MgPtGa3 (I4mm); PBEsol; average volume per atom: 17.5 Å³ per atom
SnZnAg₂S₃Te (Cm, #8); r²SCAN+rVV10 (remark: doubtful: it includes the strain energy of another functional's geometry); formation energy from the elements: -0.43 eV atom⁻¹
CaCuO2 (P4/mmm), +0.75% uniaxial strain along [110]; PBEsol (remark: without LO-TO splitting); highest Γ-point phonon frequency: 593 cm⁻¹; vs observed: CaCuO2 (infinite-layer, P4/mmm): highest zone-centre phonon = 573 cm⁻¹ (film, 300 K, infrared reflectivity)
MgBa (Pmma, #51); HSE06; average volume per atom: 42.4 Å³ per atom
ordered Ta₀.₅Nb₂.₅Ru (I4/mmm, #139); r2SCAN; average volume per atom: 16.9 Å³ per atom
RbClF₂ (R3̄m, #166), on the lattice of CsClF2; r²SCAN+D4; lowest zone-centre optic mode frequency (negative when imaginary): 49.33 cm⁻¹; mean high-frequency relative permittivity: 1.897; n_avg (long-wavelength limit, mean over directions): 1.377; optical anisotropy Δn (ne − no): 0.213
TiSn₂Se₆ (C2/m, #12); HSE06+D3(BJ); average volume per atom: 23.8 Å³ per atom
B₄PAs₂Sb (Pmm2, #25), -0.5% biaxial strain in the (100) plane; GFN1-xTB (tight binding); computed band gap: 1.07 eV
Al₅Ga₂P₄Sb₃ (R3m, #160), +4.5% biaxial strain in the (11-20) plane; r2SCAN; strain component in the direction normal to (112̄0): -2.099 %
ordered Cs₀.₅Rb₀.₅H₂N (Pm, #6); optPBE-vdW; formation energy from the elements: -0.38 eV atom⁻¹
BaPt3 (R-3m), -4.5% uniaxial strain along [11-20]; HSE12; lowest zone-centre optic mode frequency (negative when imaginary): 27.83 cm⁻¹
InPd₂Sr (P6₃/mmc, #194), +0.5% uniaxial strain along [11-20]; PBEsol; density of states within about 0.2 eV of the Fermi energy: 0.475 states/eV per atom; strain-induced change in total energy: 0.111 meV per atom; tension-positive uniaxial stress: 0.397 GPa
NbTaMoC₃ (P3̄m1, #164); PBEsol (remark: without LO-TO splitting); highest Γ-point phonon frequency: 685 cm⁻¹
Sn₂Ni₂ScLa (P3̄m1, #164); HSE06; formation energy from the elements: -0.76 eV atom⁻¹
Ag2ZnCl4 (I-42m); PET-OMat-S+D3(BJ) (machine-learned potential) (remark: doubtful: it relaxed to a cell whose proportions differ from the given one's by over 8%); formation energy from the elements: -0.90 eV atom⁻¹
Ti₂HfN (Cmmm, #65); HSE06; lowest zone-centre optic mode frequency (negative when imaginary): 147.8 cm⁻¹
WSr₂O₅ (C2/c, #15); LDA; average volume per atom: 14.0 Å³ per atom
Ni₂YB₂C (I4/mmm, #139); PBEsol; ρλ along the c-axis: 11.81 10⁻¹⁶ Ω m²
PbRhHfLi (F4̄3m, #216); TM; average electron effective mass: 2.26 m_e
HfBaAs₂O₈ (C2/m, #12); r2SCAN (remark: without LO-TO splitting); highest Γ-point phonon frequency: 960 cm⁻¹
Ca2CdTe3 (P-3m1); PET-MAD-S 1.6 (machine-learned potential); formation energy from the elements: -1.41 eV atom⁻¹
Ti4Ru3Ag (Pmmm); WC; density of states within about 0.2 eV of the Fermi energy: 0.697 states/eV per atom
Fr2NbSeCl5 (I4mm), +3% uniaxial strain along [001]; r2SCAN; average strain perpendicular to the loading direction: -0.779 %
CsHF (C2/m, #12), at 1.5 GPa; r2SCAN; average volume per atom: 20.7 Å³ per atom
Al2AsSb (Pmm2); PET-OMAD-S (machine-learned potential); average volume per atom: 25.8 Å³ per atom
MgLuNO (P4/mmm, #123); HSE06; computed direct gap Eg,dir: 2.113 eV; hole effective mass (harmonic mean over directions): 0.318 m_e
Ga₂Te₂Se (I4₁md, #109); PBEsol; computed band gap: 0.89 eV; vs observed: Ga2Te2Se (defect zincblende with ordered vacancy planes, F-43m): band gap = 1.22 eV (optical transmission and reflectance)
In₂Pd (I4/mcm, #140); LDA (remark: doubtful); density of states within about 0.2 eV of the Fermi energy: 0.373 states/eV per atom
BaSr2Ga3 (P-1); PET-OMAD-S (machine-learned potential); average volume per atom: 34.9 Å³ per atom
ordered In₁.₅Al₀.₅S₃ (Cm, #8); HSE06+D3(BJ); formation energy from the elements: -0.88 eV atom⁻¹
CaRh2GaSi (I4mm), at 15 GPa; PET-OMat-S (machine-learned potential); average volume per atom: 15.9 Å³ per atom
AlNi₆As (P4/mmm, #123); HSE06; density of states within about 0.2 eV of the Fermi energy: 0.411 states/eV per atom